formula & symmetry & lab value & theory & result \\
\hline
Zr₂VSi₂ & P4/mbm, tetragonal & - & r²SCAN & formation energy -0.8 eV per atom \\
ErPtGe2 & Immm & - & r²SCAN & mean interband ε2 from 800 to 2500 nm 21 \\
RbTl₅Cl₆ & C2/m, monoclinic & - & r²SCAN+rVV10 & mean electron effective mass 0.48 electron masses \\
CsAg₂RuBr₈ & P-1, triclinic & - & r²SCAN+rVV10 & nearest neighbours (Ru–Br) 2.46 Å; nearest neighbours (Ag–Br) 2.56 Å; nearest neighbours (Cs–Br) 3.65 Å \\
HoVO4 & I41/a & bulk modulus = 160 GPa (powder, high-pressure XRD in argon) & r²SCAN & bulk modulus 164 GPa \\
Hf₅MnZn₄ & P4/mmm, tetragonal & - & r²SCAN & permittivity at 633 nm (ε1) 7.5; permittivity at 633 nm (ε2) 26 \\
BiHgTeI & P3m1, trigonal & - & r²SCAN shifted to the HSE06 gap + SOC & refractive index at 589 nm (across c) 3.76; refractive index at 589 nm (along c) 4.21 \\
Ag₅MnCl₈ & I-4, tetragonal & - & r²SCAN+U+rVV10 & nearest neighbours (Mn–Cl) 2.46 Å; nearest neighbours (Ag–Cl) 2.53 Å \\